[DFT (PBEsol)] ZnO [I4cm], -1.5% biaxial strain in the (110) plane: volume per atom = 13.0 Å³/atom [observed: unstrained ZnO (P63mc): volume = 11.90 Å³/atom (298 K, diffraction)]
[PET-MAD-S 1.6 (machine-learned potential)] HfZrO4 [I-4m2], -0.75% biaxial strain in the (001) plane: volume per atom = 14.1 Å³/atom
[rVV10] Y₂O₂BrI [#99]: volume per atom = 22.4 Å³/atom
[HSE06 hybrid DFT] Ag₂NaLiZn₂Se₄ [#21]: volume per atom = 29.9 Å³/atom
[DFT (PBEsol)] cubic Laves phase YbCo₂, (001) biaxial strain, ε = +1%: volume per atom = 14.4 Å³/atom [observed: unstrained YbCo2 (Fd-3m): volume = 15.04 Å³/atom (diffraction)]
[HSE06 hybrid DFT] Pt4Au [R-3m]: volume per atom = 15.6 Å³/atom
[HISS+SOC] Zr₃ZnN [#221]: volume per atom = 17.2 Å³/atom
[r2SCAN+SOC] Ca₂BiSb₂ [#71]: volume per atom = 30.6 Å³/atom